First-principles data

formula  space group  case  method  remark  volume per atom [Å³ per atom]  observed
BaSrBi  Imm2  under biaxial strain of -1.2% in the (100) plane  AM05  -  40  -
ordered Hf0.5Zr0.5O2  P4/mmm  -  DFT-r2SCAN  -  11  -
Cu2H2OS  Pm  under biaxial strain of +1.6% in the (001) plane  MACE-MPA-0 (machine-learned potential)  -  12  -
PdNi3Ge2Si2  Pm  -  SevenNet-l3i5 (machine-learned potential)  -  14  -
ordered Ga0.5Al0.5N  P3m1  under biaxial strain of -1.5% in the (0001) plane  DFT-PBE  -  11  -
ordered In0.5Ga0.5S0.5Se0.5  P-3m1  under biaxial strain of +3.6% in the (0001) plane  PET-MAD-S 1.6+D3(BJ) (machine-learned potential)  -  26  -
NbWO5  I4mm  at 6 GPa  DFT-PBE  -  18  -
ThCo2H2  P6/mmm  -  MS2  -  11  -
Fe3Ni3Se8  C2/m  under biaxial strain of -3% in the (001) plane  MACE-MPA-0 (machine-learned potential)  -  16  -
ordered W0.5Mo0.5  R-3m  at a pressure of 6 GPa  SevenNet-l3i5 (machine-learned potential)  doubtful: it relaxed to a cell whose proportions differ from the given one's by over 8%  16  -
Ni2Al5  I4/mmm  -1.2% strain applied along the [110] axis  DFT-PBE  -  14  -
Ba2LaSbO6  C2/m  -  WC  -  16  -
InGa2N3  P63mc  -  DFT-r2SCAN  -  13  -
indium metal  I4/mmm  -  DFT-r2SCAN  -  27  volume = 25.49 Å³/atom (diffraction)
InGa3Se2S2  P3m1  at 3 GPa  PBE+D3(BJ)  -  23  -
zinc monoxide  -  +1% strain applied along the [1-100] axis  Tersoff (force field)  -  12  unstrained ZnO (P63mc): volume = 11.90 Å³/atom (293 K, diffraction)
LaPd3B  Pm-3m  -  DFT-r2SCAN  -  17  volume = 15.13 Å³/atom (diffraction)
Ga2PAs  P3m1  -  CHGNet 0.3.0 (machine-learned potential)  -  22  -
PbCdI4  P4/mmm  -  DFT (LDA)  -  36  -
ScSe  P-3m1  -1% biaxial strain in the (0001) plane  PBE+D3(BJ)  -  21  unstrained ScSe (Fm-3m): volume = 20.09 Å³/atom (diffraction)
ordered CdSe0.5Te0.5  P-4m2  -  DFT-PBEsol  -  31  -
Rb4HCl3  P4/mmm  -  DFT-PBE  -  36  -
YZn2  Fd-3m  -  DFT (LDA)  -  17  -
NiAl2  P-3m1  -  SevenNet-0 (machine-learned potential)  -  14  -
MgH2TeO5  C2/c  -  SevenNet-l3i5 (machine-learned potential)  -  12  -
Tl2VCS  P-6m2  -  DFT (LDA)  doubtful  19  -
CoCuIn  P63/mmc  -  MACE-MPA-0 (machine-learned potential)  -  15  -
Fe2CoPd  P4/mmm  -3.6% strain applied along the [001] axis  EAM (force field)  -  12  -
GaInAsSb  P3m1  -  PET-MAD-S 1.6 (machine-learned potential)  -  29  -
10H-zinc monosulfide  -  at a pressure of 3 GPa  PET-MAD-S 1.6 (machine-learned potential)  -  19  ZnS (10-layer polytype, P63mc) at ambient pressure: volume = 19.76 Å³/atom (diffraction)
CuSnO2  P4mm  -  PBE+D3(BJ)  -  15  -
InAlSe3  R32  -  MACE-MPA-0+D3(BJ) (machine-learned potential)  -  23  -